Calculated properties

According to HSE, Mg2Be3S4Se (Imm2) has a theoretical band gap of 3.41 eV. According to HISS, Hf$_{2}$WRu (P4/mmm) has a theoretical band gap of 0.00 eV. According to r2SCAN-L, ZrAgSi (P-6m2) has a theoretical band gap of 0.00 eV. At the HSE level, In5P3Sb2 (I-4m2) shows a theoretical band gap of 0.51 eV. At the HSE level, ordered KCuSe$_{0.25}$S$_{0.75}$ (Imm2) shows a theoretical band gap of 1.45 eV. According to HISS, Zn3CdAl2P2N8 (P1) has a theoretical band gap of 4.60 eV. According to LDA, CuAlCl$_{4}$ (I-4) has a theoretical band gap of 2.87 eV. In the lab, CuAlCl4 (P-42c) shows an optical gap of 4.3 eV (powder, diffuse reflectance edge). At the HSE level, RuAl3 (C2/c) shows a theoretical band gap of 0.00 eV.